According to PBEsol, neutral In$_\text{Zn}$ in orthorhombic ZnInAlO$_{4}$ (No. 63) (cell size N$_{atoms}$ = 28) has a theoretical largest spacing between adjacent energy levels near the Fermi level of 1.302 eV and a theoretical occupied-unoccupied gap of 0.000 eV. At the BEEF-vdW level, the (100) surface plane of orthorhombic ZrTi$_{2}$GeO$_{8}$ (No. 35) (d$_{slab}$ = 9.7 Å) shows a CBM depth below vacuum of 6.25 eV. According to r²SCAN+D3(BJ), Au$_\text{Pt}$ (site 2 of 5) in rhombohedral Ti$_{5}$Pt$_{5}$Ge$_{3}$Si$_{2}$ (No. 160) (x_Au = 6.67%) has a theoretical largest spacing between adjacent energy levels near the Fermi level of 0.979 eV and a theoretical occupied-unoccupied gap of 0.000 eV. According to SevenNet-l3i5 (machine-learned potential), trigonal FeCo$_{3}$ (No. 164) has an E$_{f}$ of 0.02 eV atom⁻¹. According to PBEsol, neutral Ge$_\text{Rh}$ in tetragonal SrRhGe$_{3}$ (No. 107) (cell size N$_{atoms}$ = 25) has a N(E) within ~0.4 eV of E$_{F}$ of 0.330 states/eV per atom. At the MACE-MPA-0 (machine-learned potential) level, neutral Va$_\text{Sn}$ in rhombohedral SnZrO$_{3}$ (No. 148) (pure-element reservoirs, 40-atom supercell) (remark: doubtful: it includes the strain energy of another functional's geometry) shows an E$_{form}$ of 2.89 eV. At the vdW-DF2 level, Zr$_\text{Hf}$ in orthorhombic HfNb$_{2}$P (No. 63) (1 of 6 replaced) (remark: doubtful: it includes the strain energy of another functional's geometry) shows an energy of substitution of -0.13 eV. At the PBEsol level, the (010) surface plane of orthorhombic CdS (No. 59) (d$_{slab}$ = 19.1 Å) shows a VBM depth below vacuum of 5.93 eV. Experiment gives CdS (P63mc) an ionisation energy of 7.26 eV (photoemission). According to rev-vdW-DF2, the (100) surface of Pd2TeSe2S (P21) (6.1 Å film) has a VBM depth below vacuum of 4.91 eV. At the LDA level, neutral Va$_\text{Zr}$ (14-fold site) in orthorhombic Zr$_{3}$ZnN (No. 63) (cell size N$_{atoms}$ = 30) shows a N(E) within ~0.4 eV of E$_{F}$ of 0.724 states/eV per atom. At the r2SCAN level, neutral Va$_\text{Ru}$ (next to 4 Al, 2 Nb and 2 Ti) in monoclinic Ti$_{2}$NbRu$_{6}$Al$_{3}$ (No. 12) (pure-element reservoirs, 24-atom supercell) shows an E$_{form}$ of 2.57 eV. At the r2SCAN level, a neutral Au interstitial in PdAu3Al (C2/m) (30-atom cell) shows a N(E) within ~0.4 eV of E$_{F}$ of 0.286 states/eV per atom. According to PBEsol, the (100) surface plane of tetragonal VO$_{2}$ (No. 87) (d$_{slab}$ = 15.0 Å) has an E$_{vac}$ − E$_{F}$ of 5.58 eV. Measurements on VO2 (P21/c) find a work function of 4.81 eV. At the PBEsol level, Li substituting for V in Mg2VO4 (Fd-3m) (1 in 4) shows a N(E) within ~0.4 eV of E$_{F}$ of 0.108 states/eV per atom, a total spin magnetic moment of the cell of 0.000 Bohr magnetons and a maximum site-projected spin moment of 0.000 Bohr magnetons. At the PBEsol level, the (110) surface plane of tetragonal Co$_{3}$Pt$_{5}$ (No. 123) (d$_{slab}$ = 7.6 Å) shows a net spin moment of 0.96 μ_B/atom. At the r2SCAN level, orthorhombic Ta$_{2}$WMo$_{2}$ (No. 42) shows a N(E) within ~0.4 eV of E$_{F}$ of 0.597 states/eV per atom. According to HISS, the (0001) surface plane of rhombohedral Ta$_{3}$Mo$_{4}$ (No. 166) (d$_{slab}$ = 13.0 Å) (remark: doubtful: it includes the strain energy of another functional's geometry) has a γ$_{surf}$ of 4.11 J m-2. At the LDA level, the (100) surface plane of tetragonal La$_{2}$Au$_{2}$Ga (No. 127) (d$_{slab}$ = 15.7 Å) shows an E$_{vac}$ − E$_{F}$ of 3.42 eV. According to r²SCAN+rVV10, Si substituting for Ga (site 2 of 3) in In4Ga3AlSb8 (Cm) (1 in 6) has a theoretical occupied-unoccupied gap of 0.000 eV. At the LAK level, triclinic ordered Hf$_{0.75}$Zr$_{0.25}$Se$_{2}$ (No. 1) shows a hole effective mass (harmonic mean over directions) of 0.320 m_0. At the PBEsol level, the (110) surface plane of cubic CuAuSn (No. 216) (d$_{slab}$ = 4.3 Å) shows an E$_{vac}$ − E$_{F}$ of 4.39 eV. At the SG4 level, Zn2Hg3S2Te3 (Cm) shows a V/N of 28.0 Å³ per atom. According to LDA, neutral Na$_\text{i}$ in hexagonal NaY$_{3}$SiS$_{7}$ (No. 173) (cell size N$_{atoms}$ = 24) (remark: doubtful) has a total spin magnetic moment of the cell of 0.000 Bohr magnetons and a maximum site-projected spin moment of 0.000 Bohr magnetons. At the r2SCAN level, neutral O$_\text{i}$ in tetragonal MnPtNi$_{2}$ (No. 123) (cell size N$_{atoms}$ = 32) (remark: doubtful: two programs disagree under PBEsol) shows a total spin magnetic moment of the cell of 45.29 Bohr magnetons and a maximum site-projected spin moment of 3.813 Bohr magnetons.